Formula & Symmetry & Case & expt. & Method & Remark & Result \\
\hline
HgCd2ZnO4 (11-20) & P3m1 & 8.7 Å film & - & PBEsol & - & mean distance to the nearest neighbour 2.039 Å; distance between the film's outermost nuclei 7.201 Å; shortest distance between two atoms 1.846 Å \\
CrPt3Se8 & P2/m & two-dimensional crystal, 2 layers & - & LDA & - & magnetic moment 0.22 μB per atom \\
NaSbTe2 (11-20) & R-3m & 10.9 Å film & bulk NaSbTe2 (alloy, Fm-3m): band gap 0.47 eV & PBE0@PBE & - & theoretical smallest direct gap 1.558 eV \\
WMoS4 & Cm & sheet, 1 layer & - & PBE+D3(BJ) & - & electron affinity 4.01 eV \\
In2NP & P3m1 & (11-20) surface, 5.7 Å film & - & PET-OMAD-S (machine-learned potential) & - & surface energy 0.65 J/m² \\
Pd3P & Pnma & - & - & PBEsol & - & density of states within about 0.4 eV of the Fermi level 0.378 states/eV per atom \\
SrPbF4 & R-3m & - & - & PBE & - & electron effective mass 0.60 electron masses \\
RuBr3 & P63/mcm & neutral Ru vacancy, under +1.2% of biaxial strain in the (0001) plane, 24-atom cell, Br-rich & - & r2SCAN+rVV10 & doubtful: it includes the strain energy of another functional's geometry & formation energy -0.62 eV \\
B2 RhAl & Pm-3m & (110) surface, 4.2 Å film & - & optB86b-vdW & - & density of states within about 0.2 eV of the Fermi level 0.582 states/eV per atom \\
Mg2Zn3CdSSe5 & P3m1 & - & - & PBEsol & - & electron effective mass 0.13 electron masses \\
ordered Si0.5Ge0.5 (100) & Iba2 & 13.5 Å film, hydrogen-capped & - & r²SCAN & - & electron affinity 4.18 eV \\
SrCaMg4 & P63mc & (10-10) surface, 11.0 Å film & - & PBEsol & - & surface energy 0.64 J/m² \\
NbWCr2N2 & P4mm & - & - & MACE-MPA-0 (machine-learned potential) & - & volume 11.0 Å³ per atom \\
VCoSi (100) & Pnma & 8.8 Å film & - & BLYP & - & work function 4.48 eV \\
MgC2 (001) & I4/mmm & 8.4 Å film & - & r²SCAN & - & mean distance to the nearest neighbour 1.568 Å; distance between the film's outermost nuclei 6.901 Å; shortest distance between two atoms 1.252 Å \\
HfMoAs4 & Cm & (010) surface, 8.4 Å film & - & optB88-vdW & - & theoretical band gap 0.00 eV \\
ordered In0.5Ga0.5Se & P6_3mc & two-dimensional crystal, 2 layers & - & HSE06@PBE & - & theoretical smallest direct gap 1.756 eV \\
HfSn2TeSe5 & - & two-dimensional crystal & - & PET-MAD-S 1.6 (machine-learned potential) & - & energy of mixing from HfSn2Se6 and HfSn2Te6 as such sheets 4.917 meV/atom \\
cubic SrTiO3 & Pm-3m & Fe_Ti, 1 in 8 & - & PBE & - & theoretical gap between filled and empty levels 0.000 eV \\
Zn & Cmcm & - & Zn (P63/mmc): volume 15.21 Å³/atom (diffraction) & PET-MAD-S 1.6 (machine-learned potential) & doubtful: it relaxed to a cell whose proportions differ from the given one's by over 8% & volume 15.1 Å³ per atom \\
Ca2CrWO8 & I-4m2 & - & - & SevenNet-0 (machine-learned potential) & - & shear modulus (Hill average) 21.11 GPa; Young's modulus (Hill average) 56.79 GPa; highest zone-centre vibration of the computed cell 906.6 cm⁻¹; energy of mixing from CaCrO4 and CaWO4 in the I41/amd structure 22.66 meV/atom \\
Cu2ZnSiSe4 & I-4 & Bi_Si, 1 in 4 & - & PBEsol & - & lattice constant a 5.572 Å; lattice constant c 11.10 Å; mean distance from the doped site to its 4 nearest neighbours 2.722 Å; change in volume per atom 3.455 % \\
hcp Rh & P63/mmc & - & - & rSCAN & doubtful & mean Fermi velocity 3.976 10⁵ m/s \\
SrGaAl & P-6m2 & - & - & LDA & - & density of states within about 0.2 eV of the Fermi level 0.524 states/eV per atom; mean Fermi velocity 4.717 10⁵ m/s \\
hexagonal close-packed Ni (10-10) & - & 12.9 Å film & - & PBE & - & density of states within about 0.2 eV of the Fermi level 2.017 states/eV per atom; spin polarisation near the Fermi level -82.77 %; largest spin moment on one atom 0.700 μB \\
Ti3Zr2N5 & C2/m & - & - & optB86b-vdW & doubtful: the k-mesh, or the interpolation on it, may be too coarse & density of states within about 0.4 eV of the Fermi level 0.411 states/eV per atom \\
ordered Ba0.5Sr0.5F2 (100) & Pmn2_1 & 4.0 Å film & - & PBE & - & electron affinity 1.41 eV \\
IrRhNiAl3 (110) & P4mm & 6.3 Å film & - & PBE & - & work function 4.85 eV \\
LiC & Immm & under -1% of biaxial strain in the (001) plane & - & HSEsol & - & theoretical widest gap near the Fermi level 4.539 eV; theoretical gap between filled and empty levels 4.539 eV \\
AuAlAsBr (010) & Cc & 22.8 Å film & - & PBEsol & - & surface energy 0.32 J/m² \\
Bi3Se4 & R-3m & two-dimensional crystal, 1 layer & - & PBE+D3 & - & formation energy -0.27 eV per atom \\
Sr3CrN3 (0001) & P6_3/m & 5.3 Å film & - & PBE & doubtful & theoretical band gap 0.45 eV \\